YPt2Pb (P63/mmc)
functional: r2SCAN
volume: 21 Å³ per atom

tetragonal zirconium ruthenium silicide (ZrRu2Si2) (I4/mmm, tetragonal)
functional: PET-OMAD-S (machine-learned potential)
volume: 15 Å³ per atom

triclinic ordered BiTa0.5Nb0.5O4 (P-1, triclinic), (2,2) superlattice
functional: MACE-MPA-0 (machine-learned potential)
volume: 14 Å³ per atom

trigonal GeBr2 (P-3m1, trigonal)
functional: rev-vdW-DF2
volume: 29 Å³ per atom
measured: GeBr2 (P21/c): volume 30.49 Å³/atom (diffraction)